VZr2S3Se3 (R3) by rev-vdW-DF2 -> density of states within about 0.2 eV of the Fermi energy 0.521 states/eV per atom, DOS spin polarization near EF 87.87 %, maximum atom-resolved spin moment 1.111 μ_B
Al4S3Se2Te (Cm) by rev-vdW-DF2 -> E_form -0.88 eV atom⁻¹
C12H12Cl4N2Pt (P-1) by rVV10 -> E_form -0.25 eV atom⁻¹
RbAlP (C2/m), +1.6% uniaxial strain along [010], other dimensions held by TASK -> me* 0.57 m_0
C3H6N8 (P-1), at 2 GPa by r2SCAN+D3(BJ) (remark: doubtful: two programs disagree under rVV10) -> cell parameter along the b axis 6.835 Å, c-axis lattice parameter 7.775 Å
Nb7Ni (R-3m) by DFT-HSE06 -> volume per atom 17.0 Å³ per atom
Ta3TiC2Ge2 (P3m1) by rMS-RPBEl -> E_form -0.61 eV atom⁻¹
ReNbS4 (R3m) by rev-vdW-DF2 -> density 6.274 g cm⁻³, nearest-neighbor distance averaged over all atoms 2.435 Å, a 3.284 Å, c-axis lattice parameter 34.63 Å, mean distance d_avg of the 6 nearest atoms from the Nb site 2.466 Å
AuAlSiSe4 (I-4) by SCAN -> volume per atom 23.8 Å³ per atom
C16H12N2O8PtS4 (P-1) by rVV10 -> volume per atom 11.2 Å³ per atom [expt.: volume 11.49 Å³/atom (173 K, diffraction)]
MgAl2Te4 (Ama2) by DFT-r2SCAN -> E_form -0.68 eV atom⁻¹
CsCl-type CoSi, +1.6% uniaxial strain along [001] by DFT (LDA) -> magnetic moment per atom 0.16 μB per atom
CaCuAs (P4/nmm) by DFT-PBEsol -> density of states within about 0.2 eV of the Fermi energy 0.115 states/eV per atom, total energy with respect to the P63/mmc structure 64.67 meV atom⁻¹
NiTe2 (P63/mmc) by r2SCAN+rVV10 -> density 7.308 g cm⁻³, nearest-neighbor distance averaged over all atoms 2.585 Å, a 3.710 Å, c-axis lattice parameter 11.97 Å, shortest distance between nickel and a neighbouring atom 2.585 Å [expt.: NiTe2 (melonite, P-3m1): density 7.73 g/cm³ (natural mineral, composition may vary towards NiTe)]
Cd2SnSe3S (Cm), +1.2% uniaxial strain along [001] by DFT-HSE06 -> a 8.673 Å, cell parameter along the b axis 8.534 Å, c-axis lattice parameter 7.073 Å, density 4.895 g cm⁻³, nearest-neighbor distance averaged over all atoms 2.508 Å, minimum distance from Cd to its nearest neighbors 2.565 Å
MgTe (P63/mmc), at 4 GPa by vdW-DF2 -> volume per atom 30.9 Å³ per atom [expt.: MgTe (P63mc) at ambient pressure: volume 33.00 Å³/atom (diffraction)]
Zr3Zn4Si2 (P-62m) by DFT-r2SCAN -> E_form -0.51 eV atom⁻¹
InGa2BAs4 (P-4m2) by N12-SX -> calculated band gap 1.03 eV
Cr4Al3 (I4/mmm) by DFT (LDA) (remark: doubtful) -> calculated band gap 0.00 eV
NaCl3 (R-3m), +0.5% uniaxial strain along [1-100] by vdW-DF-cx -> volume per atom 29.5 Å³ per atom
CoNiAgCu (Pmm2) by rMS-RPBEl -> density of states within about 0.2 eV of the Fermi energy 0.689 states/eV per atom, mean Fermi velocity ⟨vF⟩ 3.926 10⁵ m/s, DOS spin polarization near EF -53.84 %, maximum atom-resolved spin moment 1.969 μ_B
β-InSe, +2% uniaxial strain along [0001] by evGW@r2SCAN -> calculated min. direct gap 1.721 eV [expt.: unstrained InSe (P63/mmc): band gap 1.27 eV (300 K, optical absorption)]
MgHg2SeTe2 (Immm) by WC (remark: doubtful: it includes the strain energy of another functional's geometry) -> E_form -0.41 eV atom⁻¹
zinc-blende InSb (F-43m), +1.6% biaxial strain in the (110) plane, other dimensions held by DFT-HSE06 (remark: doubtful: the k-mesh, or the interpolation on it, may be too coarse) -> strain energy 7.521 meV atom⁻¹, mean in-plane normal stress in the tension-positive convention 1.877 GPa